First-principles data

Crystal; Space group; System; observed; Method; Remark; Result
Na2AcBiSe4; P2/m, #10; -; -; AM05+SOC; doubtful: it includes the strain energy of another functional's geometry; formation energy -1.2 eV/atom
FePt2Ni; P4/mmm, #123; uniaxial strain ∥ [001]: -2.25%; -; OFR2; -; V/N 13 Å^3/atom
In5P3Sb2; I-4m2; -; -; mTASK; -; hole effective mass (harmonic mean over directions) 0.127 mₑ
VNb2Mo5; I4/mmm; -; -; PBEsol; -; B_0 248 GPa
HfTiIn; P4/nmm, #129; -; -; PBEsol; -; lowest optical-branch frequency at the BZ center (negative for an imaginary mode) 66.18 1/cm
Zr2MnFeRu4; I4/mmm, #139; -; -; HSE06; -; net magnetic moment μ 1.0 Bohr magnetons per atom
Mg3PBr3; Pm; -; -; SCAN; -; calculated band-gap energy 2.5 eV
ZnTe; P42/mnm; -; ZnTe (zinc blende, F-43m): highest zone-centre phonon = 177 cm⁻¹ (single crystal, 300 K, off-resonance Raman); PET-MAD-S 1.6+D3(BJ) (machine-learned potential); without LO-TO splitting; ω_max(Γ) 204 1/cm